At the r²SCAN level, the Sc₂SiSe(112̄0) surface (R3̄m) (11.3 Å thick) shows a surface energy γ of 1.4 J/m2.
According to r2SCAN+SOC, the Hf₃TiIn(001) surface (Cmcm) (4.4 Å thick) has a work function Φ of 3.8 eV.
According to LDA, a neutral antimony antisite on the phosphorus site in In₄PAs₂Sb (P4̄2m) (supercell of 32 atoms) has a calculated E_LUMO − E_HOMO of 0.000 eV.
According to GGA-PBEsol, substitutional niobium on the tantalum site (site 1 of 3) in Ta₂S₃ (P6₃22) (1 out of 24) has a substitution energy E_sub of -0.2 eV.
At the HSE level, Zr₂CoAl₈ (P4/mmm) shows a density of states N(E) averaged over approximately E_F ± 0.4 eV of 0.282 states/eV per atom.
According to HISS, the Pd₃CuZn(001) surface (Cmcm) (8.1 Å thick) has a density of states N(E) averaged over approximately E_F ± 0.2 eV of 0.196 states/eV per atom.
At the r²SCAN level, a neutral Bi vacancy in Ca5Bi3 (P63/mcm) (32-atom cell) shows an average outward movement of the atoms coordinating the defect site of 0.014 angstrom and a largest displacement of a host atom of 0.226 angstrom.
At the SCAN+rVV10 level, the Co₂AlSi(110) surface (P4/mmm) (15.2 Å thick) shows a work function Φ of 5.1 eV.
At the HSE level, CuInSeS (Cc) shows a calculated band gap of 1.1 eV. Measurements on CuInSeS (alloy, I-42d) find a band gap of 1.2 eV.
At the GGA-PBEsol level, a neutral Mg-on-Rh antisite in MgRh3Zn2O8 (R-3m) (28-atom cell, from the pure elements) shows a formation enthalpy of -3.7 eV.
According to HSE06+D3(BJ), substitutional selenium on the tellurium site in Zr₃Te₂ (I4/mmm) (1 out of 10) has a density of states N(E) averaged over approximately E_F ± 0.4 eV of 0.409 states/eV per atom.
According to r2SCAN+D3(BJ), Ba₂Pt₄AsP (F222) has an atomic volume of 27 A^3/atom.